First-principles data

formula  space group  system  theory  remark  result  observed
IrCu  No. 194  -  PBEsol  doubtful  density of states within about 0.2 eV of the Fermi level 1.228 states/eV per atom  -
Pb3Si5  No. 25  (001) in-plane biaxial strain of -2%  PBE  -  density of states within about 0.2 eV of the Fermi level 0.305 states/eV per atom; mean in-plane stress, positive in tension -1.244 GPa  -
InAlNSb  P3m1  -  PBE+D3(BJ)  -  density of states within about 0.2 eV of the Fermi level 0.212 states/eV per atom  -
ZrMoN2  P-3m1  at 7.5 GPa  revTPSS  -  density of states within about 0.2 eV of the Fermi level 0.293 states/eV per atom  -
delta-HfN  -  -  r2SCAN  -  density of states within about 0.2 eV of the Fermi level 0.295 states/eV per atom; mean Fermi velocity 11.21 10⁵ m/s; shear modulus (Hill average) 168.2 GPa; Young's modulus (Hill average) 423.4 GPa; elastic constant C11 630.8 GPa; elastic constant C12 123.0 GPa  shear modulus 202 GPa (cubic), Young's modulus 498 GPa (rock salt, orientation average from single-crystal elastic constants), C11 679 GPa (295 K, neutron scattering), C12 119 GPa (rock salt)
Cr  Im-3m  -  PBE  -  density of states within about 0.2 eV of the Fermi level 0.705 states/eV per atom; mean Fermi velocity 5.186 10⁵ m/s; shear modulus (Hill average) 126.6 GPa; Young's modulus (Hill average) 326.6 GPa; elastic constant C11 491.2 GPa; elastic constant C12 144.2 GPa  shear modulus 115 GPa (polycrystal, 298 K), Young's modulus 279.1 GPa (293 K), C11 339.8 GPa (bcc, 298 K), C12 66 GPa (single crystal)
ZrTiTa2Si4  No. 25  -  AM05  -  density of states within about 0.2 eV of the Fermi level 0.502 states/eV per atom  -
Sb2Te3  No. 15  -  PBE+D3(BJ)  -  density of states within about 0.2 eV of the Fermi level 0.374 states/eV per atom; energy relative to the C2/m structure 57.38 meV/atom  -